{"formula": "tetragonal Cs2HfCl4Br2", "sg": "No. 139", "xc": "TM", "volume per atom [Å³/atom]": 31.5}
{"formula": "orthorhombic Sc2ZrN3 (scandium zirconium nitride)", "sg": "No. 71", "xc": "MACE-MPA-0 (machine-learned potential)", "isotropic shear modulus μ (Hill approximation) [GPa]": 164.7, "polycrystalline Young's modulus (Hill) [GPa]": 393.9, "Voigt-Reuss-Hill Poisson ratio ν_VRH": 0.196, "longitudinal sound speed in the polycrystalline material [km/s]": 9.073, "polycrystalline shear wave velocity [km/s]": 5.581, "θD^el [K]": 808.1}
{"formula": "rhombohedral niobium disulphide (NbS2)", "sg": "No. 166", "xc": "r²SCAN+D3(BJ)", "remark": "without LO-TO splitting", "top zone-centre optical mode [cm-1]": 402, "measured": "NbS2 (3-layer polytype, R3m): highest zone-centre phonon 450 cm⁻¹ (Raman spectroscopy)"}
{"formula": "monoclinic Ag2CdGeSeTe3", "sg": "No. 8", "case": "uniaxial [100] strain of +1%", "xc": "SG4", "remark": "without LO-TO splitting", "top zone-centre optical mode [cm-1]": 238}
{"formula": "orthorhombic ZrTiNb2N4 (zirconium titanium niobium nitride)", "sg": "No. 25", "xc": "DFT (PBEsol)", "theoretical bandgap [eV]": 0.00}
{"formula": "rhombohedral Pb2HfTiO6 (lead hafnium titanium oxide)", "sg": "No. 146", "xc": "DFT (PBEsol)", "electron effective mass m* [m₀]": 1.18}
{"formula": "cubic Nd3InN (neodymium indium nitride)", "sg": "No. 221", "xc": "DFT (r2SCAN)", "volume per atom [Å³/atom]": 26.0, "measured": "volume 24.70 Å³/atom (diffraction)"}
{"formula": "Zn2TiO4", "sg": "Imma", "xc": "SevenNet-l3i5+D3(BJ) (machine-learned potential)", "frequency of the lowest Γ-point optical mode (negative values denote imaginary frequencies) [cm-1]": -67.41}
{"formula": "HfTiSi", "sg": "I4/mmm", "xc": "PET-MAD-S 1.6 (machine-learned potential)", "remark": "without LO-TO splitting", "top zone-centre optical mode [cm-1]": 346}
{"formula": "NiCo2Pt", "sg": "P4/mmm", "xc": "DFT-LDA", "magnetization M [μB per atom]": 1.13}
{"formula": "tetragonal PbGeP2", "sg": "No. 122", "case": "constrained to the CdGeP2 lattice", "xc": "DFT (r2SCAN)", "mean NN distance [Å]": 2.351, "average Pb-site bond length (4 nearest neighbors) [Å]": 2.698}
{"formula": "tetragonal CuIn5S4Se4", "sg": "No. 111", "xc": "DFT (r2SCAN)", "remark": "without LO-TO splitting", "top zone-centre optical mode [cm-1]": 323}
{"formula": "rhombohedral intermetallic BaSrPdGa", "sg": "No. 160", "xc": "vdW-DF2", "formation energy from the elements [eV/atom]": -0.58}
{"formula": "orthorhombic Ca3SnF2 (calcium tin fluoride)", "sg": "No. 63", "case": "under biaxial strain of -0.8% in the (001) plane", "xc": "DFT (PBEsol)", "ΔE vs. the undeformed cell [meV atom⁻¹]": 0.705, "mean in-plane stress (negative in compression) [GPa]": -0.642}
{"formula": "monoclinic Fr2Ga2Bi2O (francium gallium bismuth oxide)", "sg": "No. 12", "xc": "hybrid DFT (HSE06)", "theoretical direct band gap [eV]": 0.619}
{"formula": "Sn7Ge", "sg": "Cm", "xc": "PET-MAD-S 1.6 (machine-learned potential)", "volume per atom [Å³/atom]": 33.9}
{"formula": "rhombohedral In3Ga2As4P", "sg": "No. 160", "xc": "PET-OMAD-S (machine-learned potential)", "isotropic shear modulus μ (Hill approximation) [GPa]": 29.39, "polycrystalline Young's modulus (Hill) [GPa]": 75.61, "C11 [GPa]": 103.1, "C12 [GPa]": 38.29, "C13 [GPa]": 33.00, "C33 [GPa]": 116.3}
{"formula": "monoclinic NbSi3C4", "sg": "No. 8", "xc": "DFT (r2SCAN)", "theoretical density [g/cc]": 4.123, "mean NN distance [Å]": 1.914, "a-axis lattice constant [Å]": 10.65, "unit-cell edge length b [Å]": 3.131, "unit-cell parameter c [Å]": 5.523, "interaxial angle β in the conventional cell [degrees]": 99.77}
{"formula": "rhombohedral Rb3AuC4N4", "sg": "No. 161", "xc": "hybrid DFT (HSE06)", "remark": "doubtful: the cell isn't fully relaxed", "C33 [GPa]": 25.78, "C44 [GPa]": 4.47, "Voigt-Reuss-Hill Poisson ratio ν_VRH": 0.351, "longitudinal sound speed in the polycrystalline material [km/s]": 2.459, "polycrystalline shear wave velocity [km/s]": 1.180, "θD^el [K]": 138.1}
{"formula": "Pb4S2SeTe", "sg": "P4mm", "case": "+4.5% uniaxial strain along [100]", "xc": "r²SCAN+SOC", "ΔE vs. the undeformed cell [meV atom⁻¹]": 8.913, "uniaxial tensile stress (negative in compression) [GPa]": 2.101}
{"formula": "tetragonal ZrNi2Si2 (zirconium nickel silicide)", "sg": "No. 139", "case": "uniaxial [001] strain of +1.5%", "xc": "DFT (PBEsol)", "ρλ figure of merit for c-axis transport [10⁻¹⁶ Ω m²]": 7.286, "ΔE vs. the undeformed cell [meV atom⁻¹]": 1.715, "uniaxial tensile stress (negative in compression) [GPa]": 2.650}
{"formula": "monoclinic Si2SeS2", "sg": "No. 9", "case": "constrained to the Ge2SeS2 lattice", "xc": "hybrid DFT (HSE06)", "theoretical bandgap [eV]": 2.78}
{"formula": "orthorhombic silver aluminium telluride (AgAlTe2)", "sg": "No. 31", "xc": "DFT (r2SCAN)", "frequency of the lowest Γ-point optical mode (negative values denote imaginary frequencies) [cm-1]": 21.77}
{"formula": "trigonal ZnHg2SeTe2", "sg": "No. 156", "xc": "hybrid DFT (HSE06)", "theoretical bandgap [eV]": 0.17}
{"formula": "L12 TiIr3", "sg": "No. 221", "case": "+2% (111) biaxial strain, out-of-plane dimension fixed", "xc": "MACE-MPA-0 (machine-learned potential)", "frequency of the lowest Γ-point optical mode (negative values denote imaginary frequencies) [cm-1]": 107.2}
{"formula": "tetragonal intermetallic TiPtAg", "sg": "No. 107", "xc": "DFT (PBEsol)", "frequency of the lowest Γ-point optical mode (negative values denote imaginary frequencies) [cm-1]": 131.0}
{"formula": "monoclinic Al3GaN4 (aluminum gallium nitride)", "sg": "No. 8", "xc": "DFT (PBEsol)", "volume per atom [Å³/atom]": 10.7}
{"formula": "cubic intermetallic Y2CuAl", "sg": "No. 225", "xc": "PET-OMAD-S (machine-learned potential)", "remark": "without LO-TO splitting", "top zone-centre optical mode [cm-1]": 249}
{"formula": "tetragonal intermetallic MgYScPt2", "sg": "No. 119", "xc": "TM", "density of states within about 0.2 eV of the Fermi energy [states/eV per atom]": 0.707}
{"formula": "tetragonal GaAl4P5 (gallium aluminum phosphide)", "sg": "No. 119", "xc": "hybrid DFT (HSE06)", "theoretical bandgap [eV]": 2.26}
{"formula": "BaSrCaMoO6", "sg": "F-43m", "xc": "PET-MAD-S 1.6 (machine-learned potential)", "volume per atom [Å³/atom]": 14.4}
{"formula": "hexagonal NaGeP", "sg": "No. 186", "xc": "WC", "volume per atom [Å³/atom]": 21.8}